Calculated properties

Formula & Symmetry & Case & observed & Theory & Result \\
\hline
tetragonal zirconium trialuminide & - & Ta-for-Zr substitution, with 12.5% tantalum & - & r2SCAN & DOS within ~0.4 eV of E_F 0.259 states/eV per atom \\
B27 titanium monosilicide(001) slab & - & 5.0 Å thick film & - & r2SCAN & DOS within ~0.2 eV of E_F 1.098 states/eV per atom \\
cubic LuCu5 & - & neutral missing Lu atom, simulation box of 24 atoms & - & WC & DOS within ~0.4 eV of E_F 0.445 states/eV per atom \\
Ba2ZrSnO6 & Fm-3m & Nb-for-Sn substitution, 1/4 substitution & - & r2SCAN+D3(BJ)-ATM & total spin moment per cell 1 μ_B; maximum site-projected spin moment 0.379 μ_B \\
ordered Sn0.5Ge0.25Si0.25 & C2/m & - & - & PET-OMAD-S (machine-learned potential) & Hill-averaged shear modulus G_H 23.41 GPa; aggregate Young's modulus Y (VRH) 61.27 GPa; Poisson's ratio (Hill) 0.309; Vickers hardness predicted by an empirical model 3.535 GPa; longitudinal acoustic velocity (polycrystalline average) 4.075 km s⁻¹; isotropic aggregate V_S 2.144 km s⁻¹ \\
TiSnS4 & C2/m & - & - & PBE+D3(BJ) & DOS within ~0.4 eV of E_F 0.205 states/eV per atom \\
ordered W0.5Mo0.5S2 & - & neutral W antisite on the Mo site in a sheet, simulation box of 36 atoms & - & PBE & electron affinity χ 4.1 eV \\
TlPb & - & thin (11-20)-oriented layer, slab thickness ca. 10 Å, Miller indices {110} referred to the underlying cubic lattice & - & PBEsol & DOS within ~0.2 eV of E_F 0.414 states/eV per atom \\
ordered GaTe0.25Se0.75 & P2/m & - & - & PET-OMAD-S+D3(BJ) (machine-learned potential) & cell volume per atom 24 Å³ per atom \\
3R-indium monoselenide & - & neutral missing In atom (site 2 of 2), simulation box of 28 atoms & undoped InSe (R3m): band gap 1.35 eV (at an unstated temperature, from exciton peaks in transmission) & PBE+D3(BJ) & theoretical width of the largest electronic gap close to E_F 0.717 eV; theoretical HOMO-LUMO gap 0.000 eV \\
HfMoN2 & P-6m2 & - & - & PBEsol & heat of formation -1.1 eV/atom \\
B2 MnZn & - & Al-for-Zn substitution, 1/16 substitution & - & MACE-MPA-0 (machine-learned potential) & substitution energy E_sub -0.6 eV \\
VW3Ge2Si6(100) slab & C2/m & 11.8 Å thick film & - & PBEsol & theoretical E_g 0.0 eV \\
tungsten diphosphide(110) slab & C2/m & 11.6 Å thick film & - & PBEsol & average distance from each atom to its closest neighbor 2.369 Å; slab thickness d between the centres of the outermost atoms 10.70 Å; shortest nearest-neighbor distance 2.183 Å \\
Cs4HFI2 & Cmmm & - & - & PBE & CBM effective mass 0.62 m₀ \\
NbSiAs(100) slab & P4/nmm & 6.9 Å thick film & - & r2SCAN+D3(BJ)-ATM & DOS within ~0.2 eV of E_F 0.502 states/eV per atom \\